Computed values

At the rVV10 level, rock-salt LaN (Fm-3m) shows a longitudinal wave velocity v_l of 5.68 km/s, a shear-wave speed of 3.22 km/s and a Debye temperature T_D of 399 K. Experimentally, it has a Debye temperature of 300 K (B1, calorimetric, computed per mole of metal atoms, not per mole of all atoms, low-temperature specific heat). According to vdW-DF2, diamond cubic Si has a longitudinal wave velocity v_l of 8.62 km/s, a shear-wave speed of 5.39 km/s and a Debye temperature T_D of 636 K. Experimentally, it has a longitudinal speed of sound of 8429 m/s, a transverse speed of sound of 5.84 km/s (approximate, anisotropic) and a Debye temperature of 625 K (diamond, mean value). At the LDA level, Ti2AlC MAX phase shows a longitudinal wave velocity v_l of 8.69 km/s, a shear-wave speed of 5.42 km/s and a Debye temperature T_D of 750 K. In the lab, Ti2AlC (P63/mmc) shows a longitudinal speed of sound of 8.53 km/s (by ultrasonic pulse echo, on a polycrystal), a transverse speed of sound of 5400 m/s (211 MAX phase) and a Debye temperature of 741 K (211 MAX phase, from elastic constants). According to LDA, Y3Fe5O12 (Ia-3d) has a longitudinal wave velocity v_l of 6.95 km/s, a shear-wave speed of 3.60 km/s and a Debye temperature T_D of 539 K. In experiments on Y3Fe5O12 (Ia-3d), the longitudinal speed of sound is 7.29 km/s (garnet), the transverse speed of sound is 3.886 km/s (garnet, 293 K, Hill average of single-crystal elastic constants, ultrasonic pulse) and the Debye temperature is 560 K (from elastic constants). According to LAK, fcc Ca (Fm-3m) has a longitudinal wave velocity v_l of 4.58 km/s, a shear-wave speed of 2.55 km/s and a Debye temperature T_D of 229 K. Experimentally, it has a longitudinal speed of sound of 4180 m/s (fcc (A1), 348 K), a transverse speed of sound of 2.49 km/s and a Debye temperature of 226 K (calorimetric, fit of Debye model to heat capacity). At the r²SCAN+rVV10 level, AlB2-type CrB2 shows a longitudinal wave velocity v_l of 9.78 km/s, a shear-wave speed of 6.20 km/s and a Debye temperature T_D of 1014 K. Experiment gives it a Debye temperature of 690 K (calorimetric, corrected for antiferromagnetic magnon contribution, low-temperature heat capacity). At the rVV10 level, CdO (Fm-3m) shows a longitudinal wave velocity v_l of 4.97 km/s, a shear-wave speed of 2.44 km/s and a Debye temperature T_D of 341 K. Experiment gives CdO (Fm-3m) a Debye temperature of 255 K (NaCl structure, diffraction, neutral-atom scattering factors, X-ray Debye-Waller factors). At the vdW-DF3-opt2 level, GdRh2Si2 (I4/mmm) shows a longitudinal wave velocity v_l of 5.75 km/s, a shear-wave speed of 3.30 km/s and a Debye temperature T_D of 428 K. According to optB88-vdW, spinel LiTi2O4 (Fd-3m) has a longitudinal wave velocity v_l of 7.82 km/s, a shear-wave speed of 4.30 km/s and a Debye temperature T_D of 647 K. Experimentally, it has a Debye temperature of 700 K (normal spinel, ceramic, 0 K, calorimetric, heat-pulse calorimetry). According to RPBE, SmCrO3 (Pnma) has a longitudinal wave velocity v_l of 6.32 km/s, a shear-wave speed of 3.48 km/s and a Debye temperature T_D of 506 K. According to r²SCAN+D4, Nb (Im-3m) has a longitudinal wave velocity v_l of 4.95 km/s, a shear-wave speed of 1.69 km/s and a Debye temperature T_D of 206 K. Experimentally, it has a longitudinal speed of sound of 5.07 km/s, a transverse speed of sound of 2092 m/s (293 K) and a Debye temperature of 276 K (bcc). According to rev-vdW-DF2, Heusler LiPd2Ge has a longitudinal wave velocity v_l of 4.38 km/s, a shear-wave speed of 1.85 km/s and a Debye temperature T_D of 240 K. Experimentally, it has a Debye temperature of 244 K (from the heat capacity's T³ term, on a polycrystal).